La2CoAlO6 (P4/mmm), +1% biaxial strain in the (100) plane
functional: DFT (PBE)
remark: doubtful: the k-mesh, or the interpolation on it, may be too coarse
net spin moment: 0.0 μ_B/atom

TiSn$_2$S$_2$Se$_4$ (P3m1), +1% uniaxial strain along [11-20]
functional: PBE+D3(BJ)
volume per atom: 23 Å³ per atom

hexagonal La$_2$O$_3$, +3% biaxial strain in the (0001) plane
functional: DFT (PBEsol)
remark: without LO-TO splitting
highest-frequency Γ mode without LO–TO splitting: 431 cm-1
lab value: unstrained La2O3 (P-3m1): highest zone-centre phonon 408 cm⁻¹ (single crystal, Raman spectroscopy)

TaVC$_2$ (tantalum vanadium carbide) (P6$_3$mc), at 5 GPa
functional: DFT (PBE)
volume per atom: 12 Å³ per atom

wurtzite AlSb (P63mc)
functional: revPBE+D3(BJ)
remark: without LO-TO splitting
highest-frequency Γ mode without LO–TO splitting: 335 cm-1
lab value: AlSb (F-43m): highest zone-centre phonon 319 cm⁻¹ (infrared reststrahlen reflectivity)

CoCu$_2$ intermetallic (I4/mmm)
functional: DFT (PBEsol)
remark: without LO-TO splitting
highest-frequency Γ mode without LO–TO splitting: 254 cm-1

PtS$_2$ (platinum sulfide), 2D sheet
functional: DFT (PBEsol)
average nearest-neighbor distance ⟨d$_{NN}$⟩: 2.378 Å
vertical distance between the top and bottom atoms: 2.442 Å
lattice parameter along the a axis: 3.534 Å
Pt-site bond length averaged over the 6 nearest neighbours: 2.378 Å

NbReS$_3$Te (P3m1)
functional: PBE+D3(BJ)
ΔE$_f$: -0.7 eV/atom

LiAuO (Fddd), -2.25% uniaxial strain along [100]
functional: DFT (PBE)
energy relative to the unstrained structure: 1.673 meV/atom
uniaxial stress (tension positive): -1.778 GPa

ordered Sn$_{0.5}$Ge$_{0.5}$O$_2$ (Pmn2$_1$), -2.4% biaxial strain in the (001) plane
functional: HSE06@PBE
calculated bandgap energy: 2.7 eV

CoNi$_2$Ge$_6$ (cobalt nickel germanide) (P$\bar{3}$m1)
functional: SevenNet-0 (machine-learned potential)
lowest q = 0 optical phonon frequency ν$_{opt}$ (minus sign if imaginary): 51.58 cm-1

L10 TiGa (P4/mmm)
functional: rSCAN
average DOS within approximately ±0.2 eV of the Fermi level: 0.630 states/eV per atom
⟨v$_F$⟩: 4.629 10⁵ m/s

NbVP$_2$ (niobium vanadium phosphide) (Imm2), -4.5% biaxial strain in the (001) plane
functional: revTPSS
calculated bandgap energy: 0.0 eV

V$_3$Pt intermetallic (Pm$\bar{3}$n), on the lattice of Ti3Pt
functional: r2SCAN meta-GGA
net spin moment: 0.0 μ_B/atom

PbMgSe2 (P3m1)
functional: DFT (PBE)
volume per atom: 33 Å³ per atom

ordered Ge$_{0.25}$Si$_{0.75}$O$_2$ (C2), -0.8% uniaxial strain along [100]
functional: rigid-ion Morse (force field)
volume per atom: 14 Å³ per atom

Y$_5$ScTa$_2$O$_{14}$ (yttrium scandium tantalum oxide) (C2/m)
functional: DFT (PBE)
directionally averaged hole effective mass (harmonic mean): 2.405 m_0

2H-CuInO$_2$, -1.2% biaxial strain in the (0001) plane
functional: DFT (PBEsol)
lowest q = 0 optical phonon frequency ν$_{opt}$ (minus sign if imaginary): 36.53 cm-1

CuGaO$_2$ (copper gallium oxide) (P3m1)
functional: PBE+D3
net spin moment: 0.0 μ_B/atom

Pt5Ni3Ge2Si6 (Pm), +0.75% uniaxial strain along [100]
functional: r2SCAN meta-GGA
average DOS within approximately ±0.4 eV of the Fermi level: 0.284 states/eV per atom

FeCo2Ni4Au (Pmm2), +2% biaxial strain in the (100) plane
functional: MACE-MPA-0 (machine-learned potential)
energy relative to the unstrained structure: 6.298 meV/atom
half-trace of the in-plane stress tensor (compression negative): 3.894 GPa

NaOH (R3m)
functional: DFT (PBEsol)
volume per atom: 10 Å³ per atom
lab value: NaOH (P21/m): volume 10.98 Å³/atom (diffraction)

Cr$_2$RuB$_2$ (chromium ruthenium boride) (Cmcm)
functional: DFT (PBE)
net spin moment: 0.1 μ_B/atom

CuMgO2 (P4mm), with the lattice vectors of MgSnO2
functional: PBE+D3(BJ)
⟨v$_F$⟩: 6.044 10⁵ m/s

Tl$_2$Ga$_2$SSe$_3$, 2D sheet
functional: DFT (PBE)
average nearest-neighbor distance ⟨d$_{NN}$⟩: 2.584 Å
vertical distance between the top and bottom atoms: 5.234 Å
lattice parameter along the a axis: 3.952 Å
lattice constant b: 6.840 Å
Tl-site bond length averaged over the 4 nearest neighbours: 2.654 Å

cubic CaVO3 (Pm-3m)
functional: DFT (PBE)
remark: doubtful
net spin moment: 0.1 μ_B/atom

orthorhombic BaBr$_2$ (Pnma), at 8 GPa
functional: DFT-LDA
calculated direct band gap: 3.650 eV

InGaAlAs$_3$ (indium gallium aluminum arsenide) (P3m1)
functional: DFT (PBEsol)
C$_{33}$: 129.9 GPa
C$_{44}$: 30.86 GPa
Poisson's ratio (Hill): 0.270
theoretical Vickers hardness (H$_v$, empirical model): 5.293 GPa
longitudinal sound speed in the polycrystalline material: 4.752 km s⁻¹
polycrystalline transverse sound velocity: 2.667 km s⁻¹

ordered Mg$_{0.375}$Zn$_{0.625}$O (Pm), +2% uniaxial strain along [001]
functional: DFT-LDA
electron effective mass m*: 0.24 m_0

Zn4SbB3O10 (Cm)
functional: PBE+D4
remark: doubtful
directionally averaged hole effective mass (harmonic mean): 2.721 m_0

Pb$_2$ZrTiO$_6$ (lead zirconium titanium oxide) (Pmm2), -2.25% biaxial strain in the (100) plane, other dimensions held
functional: DFT (PBE)
energy relative to the unstrained structure: 12.18 meV/atom
half-trace of the in-plane stress tensor (compression negative): -6.378 GPa

Fe$_2$Co$_2$N (iron cobalt nitride) (P4/mmm), -0.8% biaxial strain in the (001) plane
functional: DFT (PBE)
average DOS within approximately ±0.2 eV of the Fermi level: 0.886 states/eV per atom
spin polarisation near the Fermi level: -52.36 %
largest on-site spin moment: 2.167 μB
energy relative to the unstrained structure: 1.675 meV/atom
half-trace of the in-plane stress tensor (compression negative): -3.230 GPa